crystal; symmetry; case; measured; functional; result
CuNbO₃; R3̄c; ε_[112̄0] = -2%, uniaxial; unstrained CuNbO3 (C2/m): volume = 13.54 Å³/atom (diffraction); SevenNet-l3i5 (machine-learned potential); volume per atom 11.4 Å3/atom
ordered MoS₀.₅Se₁.₅; P3̄m1; -; -; PBE+D3(BJ); theoretical band gap 0.42 eV